crystal; space group; expt.; functional; theoretical band-gap energy [eV]
chalcopyrite BeSnAs2; -; -; DD-RSH-CAM with spin-orbit coupling; 1.20
IGZO; P2_1/m; ZnInGaO4 (R-3m): band gap 3.27 eV (powder, optical gap); r2SCAN+rVV10; 1.58
Ta3S2; Aem2; -; DFT-r2SCAN; 0.00
CuPt-ordered Ga2AsP; R3m; GaP0.5As0.5 (alloy, F-43m): band gap 2.05 eV; G0W0 with spin-orbit coupling; 1.95
Bi8CoV7O32 (bismuth cobalt vanadium oxide); P1; -; DFT-HSE06; 1.68
Sr2AgScO4 (strontium silver scandium oxide); P4/mmm; -; G0W0 with spin-orbit coupling; 3.39
Al9As8N; P1; -; DFT-HSE06; 1.66
Sn3Te4 (tin telluride); C2/m; -; DFT-HSE06; 0.00
MgTiN2; R-3m; -; DD-r2SCANH; 1.24
Mg3ZnTe4 (magnesium zinc telluride); I-42m; -; DFT-HSE06; 2.94
orthorhombic silicon(IV) sulfide; -; -; DFT-HSE06; 3.84
SrPbSe2 (strontium lead selenide); P4/mmm; -; HSE06 with spin-orbit coupling; 0.49